DFT results

Compound  Space group  System  measured  Functional  Remark  Result
Mg₄Si₃As₆Te  No. 146  -  -  a fit to the RPA's screening (on r²SCAN's bands)  -  inverse range of the screening 1.15 Å⁻¹
Ag₃Pb₂Sn₃P₆  No. 217  -  -  DFT (r2SCAN)  -  net moment 0.00 μB/atom
CdAl₄P₄S  No. 160  temperature: 300  -  DFT (r2SCAN)  -  lattice thermal conductivity along c at 300 K by the Boltzmann equation in r2SCAN 7.03 W/(m K)
LaLu(BO₃)₂  No. 2  temperature: 300  -  Boltzmann equation in r²SCAN  -  mean lattice thermal conductivity at 300 K by the Boltzmann equation in r2SCAN 1.07 W/(m K); lattice thermal conductivity in its worst direction at 300 K by the Boltzmann equation in r2SCAN 0.85 W/(m K); ratio of the best direction's lattice thermal conductivity to the worst's at 300 K by the Boltzmann equation in r2SCAN 1.44; mean width of the phonons, as a share of their frequency, in r2SCAN at 300 K 6.8 %; share of the lattice thermal conductivity that is tunnelling between modes at 300 K by the Boltzmann equation in r2SCAN 54.96 %
WIrGe₃  No. 116  -  -  r²SCAN, intrinsic part, bands filled at 300 K  without its moments  spin Hall conductivity in r2SCAN 67 ħ/e S/cm; spin Hall conductivity in r2SCAN with the spin along its own flow 78 ħ/e S/cm
La₆OsTe₂  No. 189  -  -  r²SCAN+rVV10  -  density 7.75 g/cm³; energy above competing phases 25 meV/atom; cohesive energy 5.17 eV/atom; states at Fermi level 0.72 per eV per atom
AuAlSnTe₄  No. 74  -  -  HSE06+D3  -  density 7.53 g/cm³; energy above competing phases 77 meV/atom
LiGaO2  Cm  -  LiGaO2 (Pna21): band gap 5.6 eV (powder, optical band gap); LiGaO2 (phase not stated): density 4187 kg/m³, or 4.187 g/cm³ (single crystal, orthorhombic 2mm)  hybrid DFT (HSE06)  -  calculated least direct gap 3.48 eV; density 4.21 g/cm³
CaGaTiN₃  No. 9  -  -  hybrid DFT (HSE06)  -  energy of formation -1.13 eV/atom
Sr₂AlIrAsO₃  No. 129  -  -  DFT (r2SCAN)  -  density 7.14 g/cm³; energy above competing phases 30 meV/atom; cohesive energy 5.61 eV/atom; states at Fermi level 0.16 per eV per atom
Hf2Zr3Ir3  P63/mcm  -  -  isotropic Eliashberg theory in r²SCAN  -  superconducting temperature by isotropic Eliashberg theory in r2SCAN 3.3 K
(001) YCoC surface  No. 47  -  -  DFT (r2SCAN)  -  surface energy 2.06 J/m2
stannous sulfide  No. 198  temperature: 300, bands: hse06, carriers: holes, doping: 19  -  perturbation theory (r²SCAN)  -  electronic permittivity, as AMSET was given it 9.5
Fe₈Co₃Ga  No. 123  -  -  DFT (r2SCAN)  -  calculated band gap 0.00 eV
Cu2MnS2  C2  -  -  hybrid DFT (HSE06)  -  calculated band gap 1.98 eV
Ge₃₁Si  No. 111  -  -  DFT (r2SCAN)  -  net moment 0.00 μB/atom
gadolinium orthoniobate  No. 15  -  band gap 4.93 eV (monoclinic fergusonite, powder, UV-vis diffuse reflectance)  hybrid DFT (HSE06)  -  calculated band gap 5.25 eV
ZnSi₂O₅  No. 66  -  -  DFT (r2SCAN)  -  density 2.89 g/cm³; energy above competing phases 36 meV/atom; cohesive energy 5.78 eV/atom
CsAu₃  No. 166  -  -  r²SCAN, from the optical spectrum  -  plasma energy of the free electrons 6.09 eV
ScNb₂  No. 164  -  -  DFT (r2SCAN)  -  shear modulus 41 GPa; Young's modulus 109 GPa
Pd12P2H5  Pmm2  -  -  DFT (r2SCAN)  -  bulk modulus 166 GPa
Ti₇SiO₁₆  No. 155  -  -  r²SCANh  -  energy of formation -3.14 eV/atom
KIn₂PTe₂  No. 115  temperature: 300, mass of: K, mass: 6.9  -  Boltzmann equation in r²SCAN+rVV10, with K's mass set to 6.9  -  share of the lattice thermal conductivity that is tunnelling between modes at 300 K by the Boltzmann equation in r2SCAN, with one element's mass changed 2.00 %; share of the heat-carrying phonons' scattering that is by four-phonon collisions at 300 K by the Boltzmann equation in r2SCAN, with one element's mass changed 15.7 %; free path beyond which half of the heat is carried at 300 K by the Boltzmann equation in r2SCAN, with one element's mass changed 28.2 nm; lattice thermal conductivity along a at 300 K by the Boltzmann equation in r2SCAN, with one element's mass changed 4.11 W/(m K); lattice thermal conductivity along b at 300 K by the Boltzmann equation in r2SCAN, with one element's mass changed 4.11 W/(m K); lattice thermal conductivity along c at 300 K by the Boltzmann equation in r2SCAN, with one element's mass changed 1.43 W/(m K)
ThTeSe₂  No. 11  -  -  an optimally tuned hybrid (PBE-based)  -  tuned share of exact exchange at short range 32.4 %; spread of the Wannier function that it's tuned on 3.24 Å²